Simulation summary

Calculations on NaCl-type LaO ((001) biaxial strain, ε = +3%) with HISS+SOC yield a theoretical band gap of 0.00 eV. When unstrained LaO (NaCl type, Fm-3m) is measured, the band gap is 0 eV (metallic, no gap).
Calculations on Y₆Ge₂Te₃Se (space group C2, #5) with SevenNet-l3i5 (machine-learned potential) yield a transverse speed of sound in a polycrystal of 2.118 km/s and an elastic Debye temperature of 233.3 K.
Calculations on intermetallic FeRh₃Al₂ (space group P4/mmm, #123) (+3% strain applied along the [100] axis) with hybrid DFT (HSE06) yield a density of states within about 0.2 eV of the Fermi level of 0.202 states/eV per atom, a spin polarisation near the Fermi level of -14.93 %, a largest spin moment on one atom of 3.671 μB, an energy relative to the unstrained cell of 3.406 meV/atom and a uniaxial stress, positive in tension of 5.758 GPa.
With HSEsol, we obtain for intermetallic Mg₃Sr (space group Fm3̄m, #225) (remark: doubtful: the k-mesh, or the interpolation on it, may be too coarse) a density of states within about 0.2 eV of the Fermi level of 0.512 states/eV per atom and a mean Fermi velocity of 6.513 10⁵ m/s.
Calculations on Sr₃Al₂As₃P (space group C2, #5) (-1.2% strain applied along the [100] axis) with DFT (PBEsol) yield a theoretical band gap of 1.18 eV.
With hybrid DFT (HSE06), we obtain for bct Si (space group I4/mmm) (at 4 GPa) a theoretical smallest direct gap of 0.860 eV. When Si (phase not stated) at ambient pressure is measured, the smallest direct gap is 3.4 eV (4 K).
With DFT (r2SCAN), we obtain for Rb₂CaPbO₄ (rubidium calcium lead oxide) (space group P2/m, #10) a volume of 16.9 Å³ per atom.
Calculations on LaAgTe (lanthanum silver telluride) (space group P4/nmm, #129) (+1.5% uniaxial deformation along [100], cell otherwise fixed) with DFT (PBEsol) (remark: without LO-TO splitting) yield a highest zone-center phonon frequency of 142 cm⁻¹.
With DFT (r2SCAN), we obtain for ordered W₀.₇₅Mo₀.₂₅Ta₂ (space group Immm, #71) a longest distance from W to its first shell of neighbours of 2.840 Å.
Calculations on MgSn₂HgTe₄ (magnesium tin mercury telluride) (space group P2/m, #10) with DFT (r2SCAN) yield a bulk modulus of 46 GPa.
Calculations on intermetallic Nb₃W₂Mo (space group P2/m, #10) with hybrid DFT (HSE06) (remark: without LO-TO splitting) yield a highest zone-center phonon frequency of 246 cm⁻¹.
Calculations on Au₂In₂S₃Se (space group C2, #5) with DFT (r2SCAN) yield a mean electron effective mass of 0.51 electron masses.
With hybrid DFT (HSE06), we obtain for CsKBr2 (space group R-3m) (at 3 GPa) a change in volume of -15.08 %.
Calculations on Ba2CdIn (space group Fm-3m) with r²SCAN+D4 yield a formation energy of -0.43 eV per atom.
With DFT (PBEsol), we obtain for ScWN₃ (scandium tungsten nitride) (space group R3c, #161) a volume of 11.3 Å³ per atom.
With PBEsol+D3, we obtain for CaZnOSe (space group P63mc) an elastic constant C13 of 49.19 GPa, an elastic constant C33 of 95.32 GPa, an elastic constant C44 of 32.95 GPa, a Poisson's ratio (Hill average) of 0.308, a longitudinal speed of sound in a polycrystal of 5.043 km/s and a transverse speed of sound in a polycrystal of 2.658 km/s.
Calculations on HfSeH₂ (space group R3̄m, #166) ((0001) biaxial strain, ε = -2%) with rVV10 yield a lowest optical phonon at the zone centre (negative if imaginary) of 45.31 cm⁻¹.
Calculations on gamma-Si₃N₄ (space group Fd3̄m, #227) (+1.5% strain applied along the [111] axis) with PET-OMat-S (machine-learned potential) yield a mean lattice thermal conductivity at 300 K of 86.09 W/(m K), a lattice thermal conductivity across the c axis at 300 K of 85.31 W/(m K), a lattice thermal conductivity along the c axis at 300 K of 87.66 W/(m K) and a mean lattice thermal conductivity at 300 K with a single isotope of each element of 88.32 W/(m K). In experiments on unstrained Si3N4 (P63/m), the thermal conductivity is 69 W/(m K) (in the basal plane, 300 K). In experiments on unstrained Si3N4 (phase not stated), the thermal conductivity is 29 W/(m K) (ceramic). In experiments on unstrained Si3N4 (β, P63/m), the thermal conductivity is 180 W/(m K) (along c, from thermal diffusivity).
Calculations on ordered InAs₀.₂₅P₀.₇₅ (space group Pm3̄m, #221) (-2% strain applied along the [110] axis) with DFT (PBEsol) (remark: without LO-TO splitting) yield a highest zone-center phonon frequency of 247 cm⁻¹.
Calculations on 2H-MoTe₂ (sheared by +3.6% between the [112̄0] and [0001] axes) with vdW-DF-cx (remark: without LO-TO splitting) yield a highest zone-center phonon frequency of 292 cm⁻¹. In experiments on unstrained MoTe2 (P63/mmc), the highest zone-centre phonon is 290 cm⁻¹ (micro-Raman).
With DFT (r2SCAN), we obtain for Fe3Si (space group I4/mmm) (remark: doubtful) a highest zone-centre vibration of the computed cell of 359.3 cm⁻¹.
With DFT (r2SCAN), we obtain for intermetallic Pt₂Ni₂CuRu₃ (space group Fmmm, #69) ((001) biaxial strain, ε = -1%) a density of states within about 0.2 eV of the Fermi level of 1.406 states/eV per atom, an energy relative to the unstrained cell of 2.419 meV/atom and a mean in-plane stress, positive in tension of -3.300 GPa.
With DFT (PBEsol), we obtain for intermetallic PdPt₅ (space group C2/m, #12) (remark: without LO-TO splitting) a highest zone-center phonon frequency of 210 cm⁻¹.
Calculations on intermetallic Ti₃CoRh₂ (space group P4/mmm, #123) with HISS yield a density of states within about 0.4 eV of the Fermi level of 0.311 states/eV per atom and a largest spin moment on one atom of 1.779 μB.
Calculations on ScNi₂Si₂ (scandium nickel silicide) (space group I4/mmm, #139) with DFT (PBEsol) yield a density of 5.361 g/cm³, a mean distance to the nearest neighbour of 2.381 Å, a lattice constant a of 3.766 Å, a lattice constant c of 9.542 Å and a mean distance from the Sc site to its 16 nearest neighbours of 2.971 Å. Experiment gives it a = 3.806, c = 9.579 Å (tetragonal).
With PBE0-1/3, we obtain for ordered Mg₀.₇₅Zn₀.₂₅O (space group Cmmm, #65) a theoretical smallest direct gap of 6.941 eV.
With HISS, we obtain for LiMgPtSn (space group F-43m) a density of states within about 0.2 eV of the Fermi level of 0.223 states/eV per atom and a mean Fermi velocity of 11.81 10⁵ m/s.
Calculations on intermetallic AuCuAl (space group P3m1, #156) (lattice fixed to that of AuCuZn) with HSEsol yield a theoretical band gap of 0.00 eV.
With DFT (r2SCAN), we obtain for LiIrS₂ (lithium iridium sulfide) (space group P3̄m1, #164) a lattice constant a of 3.619 Å, a density of 6.892 g/cm³ and a mean distance to the nearest neighbour of 2.461 Å.
With PET-OMAD-S (machine-learned potential), we obtain for intermetallic CaRhGa₃ (space group I4mm, #107) a formation energy of -0.56 eV per atom.
With DFT (r2SCAN), we obtain for In₄Al₃NP₆ (space group R3m, #160) a volume of 22.0 Å³ per atom.
Calculations on intermetallic BeCdPb₂Bi₄ (space group I4̄, #82) with DFT (PBEsol) yield a formation energy of 0.25 eV per atom.